Calculated properties

tetragonal La4CoIr3Ge4 (No. 121); r2SCAN; density 9.364 g/cm³; mean distance to the nearest neighbour 2.687 Å; lattice constant a 6.013 Å; lattice constant c 14.53 Å; mean distance from Co to its 4 nearest neighbours 2.455 Å; mean distance from Ir to its 4 nearest neighbours 2.550 Å
hexagonal CaZnOS (No. 186); r2SCAN; density 3.675 g/cm³; mean distance to the nearest neighbour 2.111 Å; lattice constant a 3.757 Å; lattice constant c 11.35 Å; mean distance from the Ca site to its 3 nearest neighbours 2.281 Å [experiment: density = 3.66 g/cm³ (hexagonal, calculated from lattice parameters), a = 3.757, c = 11.404 Å]
GaY2Ag (Fm-3m); r2SCAN; density 6.299 g/cm³; mean distance to the nearest neighbour 3.122 Å; lattice constant a 7.210 Å; mean distance from the Ga site to its 8 nearest neighbours 3.122 Å
orthorhombic Mg3Co2Cu (No. 65); r2SCAN; density 5.082 g/cm³; mean distance to the nearest neighbour 2.594 Å; lattice constant a 4.222 Å; lattice constant b 12.65 Å; lattice constant c 3.112 Å; mean distance from the Co site to its 14 nearest neighbours 2.793 Å
monoclinic Sb2Ti4O11 (No. 12); HSE06; density 4.966 g/cm³; mean distance to the nearest neighbour 1.892 Å; lattice constant a 14.85 Å; lattice constant b 3.719 Å; lattice constant c 10.17 Å; β of the conventional cell 133.3 °
monoclinic Zn3Ag5Al4 (No. 8); PBEsol; density 7.507 g/cm³; mean distance to the nearest neighbour 2.726 Å; lattice constant a 9.579 Å; lattice constant b 9.373 Å; lattice constant c 4.797 Å; β of the conventional cell 120.0 °
rhombohedral MgS (No. 160); r2SCAN; density 2.063 g/cm³; mean distance to the nearest neighbour 2.451 Å; lattice constant a 4.015 Å; lattice constant c 39.01 Å; mean distance from the S site to its 4 nearest neighbours 2.452 Å [experiment: MgS (cubic, Fm-3m): density = 2.68 g/cm³ (298 K)]
cubic MgAuGa (No. 216); r2SCAN; density 8.121 g/cm³; mean distance to the nearest neighbour 2.683 Å; lattice constant a 6.197 Å; mean distance from the Ga site to its 4 nearest neighbours 2.683 Å
tetragonal ordered Ca0.25Sr0.75S (No. 123); HSE06; density 3.382 g/cm³; mean distance to the nearest neighbour 2.931 Å; lattice constant a 4.217 Å; lattice constant c 11.90 Å; mean distance from the Ca site to its 6 nearest neighbours 2.954 Å
monoclinic In2O3 (No. 12); r2SCAN; density 6.986 g/cm³; mean distance to the nearest neighbour 2.087 Å; lattice constant a 12.12 Å; lattice constant b 3.305 Å; lattice constant c 6.864 Å; β of the conventional cell 106.3 ° [experiment: In2O3 (cubic, Ia-3): density = 7.18 g/cm³ (298 K)]
CdZn3Te2Se2 (Amm2); HSE06; density 5.453 g/cm³; mean distance to the nearest neighbour 2.565 Å; lattice constant a 4.254 Å; lattice constant b 8.569 Å; lattice constant c 12.06 Å; mean distance from Te to its 4 nearest neighbours 2.680 Å
hexagonal YNi2Zn (No. 194); r2SCAN; density 6.975 g/cm³; mean distance to the nearest neighbour 2.501 Å; lattice constant a 4.107 Å; lattice constant c 8.856 Å; mean distance from the Zn site to its 6 nearest neighbours 2.426 Å
cubic Ru3PdAl4 (No. 229); r2SCAN; density 8.032 g/cm³; mean distance to the nearest neighbour 2.590 Å; lattice constant a 5.982 Å; mean distance from Pd to its 8 nearest neighbours 2.590 Å; mean distance from Ru to its 8 nearest neighbours 2.590 Å
cubic ScCl3 (No. 221); r2SCAN; density 2.055 g/cm³; mean distance to the nearest neighbour 2.482 Å; lattice constant a 4.963 Å; mean distance from the Cl site to its 2 nearest neighbours 2.482 Å [experiment: ScCl3 (R-3): density = 2.4 g/cm³ (298 K)]
InTiZnGa (Pmmm); r2SCAN; density 7.395 g/cm³; mean distance to the nearest neighbour 2.840 Å; lattice constant a 4.011 Å; lattice constant b 4.022 Å; lattice constant c 4.145 Å; mean distance from the In site to its 12 nearest neighbours 2.871 Å
monoclinic SrOBr (No. 12); HSE06+D3; density 4.029 g/cm³; mean distance to the nearest neighbour 2.339 Å; lattice constant a 6.695 Å; lattice constant b 4.781 Å; lattice constant c 9.499 Å; β of the conventional cell 95.59 °
hexagonal Li2Sr2PSb (No. 187); HSE06; density 3.774 g/cm³; mean distance to the nearest neighbour 2.859 Å; lattice constant a 4.576 Å; lattice constant c 8.295 Å; mean distance from the Sb site to its 3 nearest neighbours 2.642 Å
cubic Cu5Al (No. 216); r2SCAN; density 7.648 g/cm³; mean distance to the nearest neighbour 2.501 Å; lattice constant a 6.690 Å; mean distance from the Al site to its 16 nearest neighbours 2.804 Å
trigonal Hg3Zn3S5Se (No. 156); r2SCAN; density 6.194 g/cm³; mean distance to the nearest neighbour 2.398 Å; lattice constant a 4.012 Å; mean distance from the Hg site to its 4 nearest neighbours 2.547 Å
tetragonal Cu5AuGa2 (No. 139); r2SCAN; density 10.39 g/cm³; mean distance to the nearest neighbour 2.633 Å; lattice constant a 5.336 Å; lattice constant c 7.346 Å; mean distance from Cu to its 12 nearest neighbours 2.645 Å; mean distance from Au to its 12 nearest neighbours 2.645 Å
LaCu3B (Pm-3m); r2SCAN; density 7.436 g/cm³; mean distance to the nearest neighbour 2.293 Å; lattice constant a 4.236 Å; mean distance from the Cu site to its 2 nearest neighbours 2.118 Å
LaTi2Ge4 (I4/mmm); r2SCAN; density 6.678 g/cm³; mean distance to the nearest neighbour 2.724 Å; lattice constant a 6.791 Å; lattice constant c 5.663 Å; mean distance from the Ge site to its 11 nearest neighbours 2.945 Å
tetragonal NiSi2 (No. 123); r2SCAN; density 4.896 g/cm³; mean distance to the nearest neighbour 2.359 Å; lattice constant a 2.750 Å; lattice constant c 5.151 Å; mean distance from the Ni site to its 8 nearest neighbours 2.400 Å [experiment: NiSi2 (Fm-3m): density = 4.93 g/cm³]
orthorhombic ordered Ga0.2Sc0.8N (No. 44); r2SCAN; density 3.841 g/cm³; mean distance to the nearest neighbour 2.051 Å; lattice constant a 3.390 Å; lattice constant b 17.03 Å; lattice constant c 4.787 Å; mean distance from the Sc site to its 4 nearest neighbours 2.099 Å